DFT results

At the DFT-PBEsol level, Li_Mn in L12 MnNi₃ [Pm3̄m, No. 221] (1 in 8) shows a density of states within about 0.4 eV of the Fermi level of 1.193 states/eV per atom, a spin polarisation near the Fermi level of 14.78 %, a net spin moment of the cell of 31.93 μB and a largest spin moment on one atom of 3.018 μB. According to optB88-vdW, Pb substituting for Sb (site 3 of 3) in Pt2SnSb3 [Pm] (4.17% Pb) has a density of states within about 0.4 eV of the Fermi level of 0.291 states/eV per atom. According to DFT-PBEsol, V_Ti[0] (site 2 of 3) in Ti₁₀Si₇ [P3̄1m, No. 162] (34-atom cell) has a density of states within about 0.4 eV of the Fermi level of 0.749 states/eV per atom. According to SOGGA11, Zr₂PS₂ [R3̄m, No. 166] has a density of states within about 0.4 eV of the Fermi level of 0.341 states/eV per atom. At the DFT-HSE06 level, Mn_Sn in ScSnO₂ [R3̄m, No. 166] (1 in 7) shows a density of states within about 0.4 eV of the Fermi level of 0.083 states/eV per atom, a spin polarisation near the Fermi level of 5.07 %, a net spin moment of the cell of 4.1 μB and a largest spin moment on one atom of 4.119 μB. At the optB88-vdW level, La3IrPt2 [C2/m] shows a density of states within about 0.4 eV of the Fermi level of 0.616 states/eV per atom. According to DFT-r2SCAN, Ag_Pt in SrCa₃Pt [Pm3̄m, No. 221] (12.5% Ag) has a density of states within about 0.4 eV of the Fermi level of 0.675 states/eV per atom. At the SCAN+rVV10 level, YRuSi [P4/nmm, No. 129] shows a density of states within about 0.4 eV of the Fermi level of 0.581 states/eV per atom. According to MS-B86bl, PuOF [P4/nmm, No. 129] (remark: doubtful) has a density of states within about 0.4 eV of the Fermi level of 1.407 states/eV per atom and a spin polarisation near the Fermi level of 100 %. At the DFT-PBEsol level, Ti₅NbTa₂C₆ [Amm2, No. 38] shows a density of states within about 0.4 eV of the Fermi level of 0.336 states/eV per atom and an energy of mixing from Ti3TaC3 and Nb3TaC3 in the Cmcm structure of -14.05 meV/atom. At the r²SCAN+rVV10 level, Mn_Co in Heusler TaCo₂Al (1 in 16) (remark: doubtful) shows a density of states within about 0.4 eV of the Fermi level of 0.234 states/eV per atom, a spin polarisation near the Fermi level of 95.73 %, a net spin moment of the cell of 14 μB and a largest spin moment on one atom of 1.244 μB. At the DFT-r2SCAN level, P_S (site 1 of 3) in MoReS₃Te [Pm, No. 6] (16.7% P) shows a density of states within about 0.4 eV of the Fermi level of 0.424 states/eV per atom. At the DFT-HSE06 level, Zr_Ti (10-fold site) in Ti₃Bi [C2/c, No. 15] (1 in 24) shows a density of states within about 0.4 eV of the Fermi level of 0.686 states/eV per atom. At the optB88-vdW level, Re_Nb (site 1 of 2) in NbSe₂ [P6₃/mmc, No. 194] (1 in 12) (remark: doubtful: a reported test of magnetic order or of stability may not show what is said of it) shows a density of states within about 0.4 eV of the Fermi level of 0.591 states/eV per atom. At the DFT-r2SCAN level, TaNbIn [I4mm, No. 107] shows a density of states within about 0.4 eV of the Fermi level of 0.737 states/eV per atom. According to BEEF-vdW, Ta₅Nb₃Ru [Imm2, No. 44] has a density of states within about 0.4 eV of the Fermi level of 1.030 states/eV per atom. At the SCAN level, Pb_Mg in MgGa [Cmcm, No. 63] (1 in 12) shows a density of states within about 0.4 eV of the Fermi level of 0.302 states/eV per atom. At the OFR2 level, TiNb₁₅ [Pm3̄m, No. 221] shows a density of states within about 0.4 eV of the Fermi level of 1.489 states/eV per atom. At the rMS-RPBEl level, Y₂RhGa₆ [P3̄, No. 147] shows a density of states within about 0.4 eV of the Fermi level of 0.535 states/eV per atom. At the SOGGA level, Cu_Ag (12-fold site) in Sr₂Pt₅Ag₅ [Pmmm, No. 47] (1 in 10) shows a density of states within about 0.4 eV of the Fermi level of 0.418 states/eV per atom. According to DFT-r2SCAN, Pb_Ge in Zr₄Ru₇Ge₆ [Im3̄m, No. 229] (1 in 12) has a density of states within about 0.4 eV of the Fermi level of 0.486 states/eV per atom. According to DFT-r2SCAN, Au_Fe in FePd₂Ni₅ [Pbam, No. 55] (1 in 4) has a density of states within about 0.4 eV of the Fermi level of 0.946 states/eV per atom, a spin polarisation near the Fermi level of -69.72 %, a net spin moment of the cell of 26.86 μB and a largest spin moment on one atom of 3.236 μB. At the DFT-PBEsol level, Auᵢ[0] in Mg₃Y₃PdAuCu [P3, No. 143] (27-atom cell) shows a density of states within about 0.4 eV of the Fermi level of 0.704 states/eV per atom. At the DFT-HSE06 level, La₂Pt₃AgSn₄ [P4̄m2, No. 115] shows a density of states within about 0.4 eV of the Fermi level of 0.355 states/eV per atom. At the HISS level, Al_Cu[0] in RuCu₃Al₈ [Pm3̄m, No. 221] (24-atom cell) shows a density of states within about 0.4 eV of the Fermi level of 0.310 states/eV per atom. Measurements on CoFe0.5Al0.5 (Pm-3m) find an ordered moment of 2.68 μB (film, 10 nm, for Fe, 300 K, XMCD sum rules). At the DFT-r2SCAN level, full-Heusler Co₂FeAl shows a density of states within about 0.4 eV of the Fermi level of 0.364 states/eV per atom, a spin polarisation near the Fermi level of -0.09 % and a largest spin moment on one atom of 2.899 μB. According to HISS, Ta₃NbV₂C₃ [Cm, No. 8] has a density of states within about 0.4 eV of the Fermi level of 0.239 states/eV per atom. According to DFT-PBEsol, V₃CrSnTe₈ [R3m, No. 160] has a density of states within about 0.4 eV of the Fermi level of 0.517 states/eV per atom, a spin polarisation near the Fermi level of 38.60 % and a largest spin moment on one atom of 3.019 μB. According to SOGGA, Ba₆Zn₆Ge₃Sn₂Si [P6̄2m, No. 189] has a density of states within about 0.4 eV of the Fermi level of 0.417 states/eV per atom. According to DFT-r2SCAN, Ni_Zn in La₃Pt₄Zn₄ [C2/m, No. 12] (1 in 12) has a density of states within about 0.4 eV of the Fermi level of 0.504 states/eV per atom. At the DFT-HSE06 level, Vac_Te[0] (4-fold site) in V₄AgTe₈ [I4̄m2, No. 119] (26-atom cell) shows a density of states within about 0.4 eV of the Fermi level of 0.230 states/eV per atom, a spin polarisation near the Fermi level of -1.08 %, a net spin moment of the cell of 13.99 μB and a largest spin moment on one atom of 2.113 μB. At the r²SCAN+SOC level, Pb_Bi in Sc₄BiAs₂ [P2₁/m, No. 11] (1 in 4) shows a density of states within about 0.4 eV of the Fermi level of 0.585 states/eV per atom.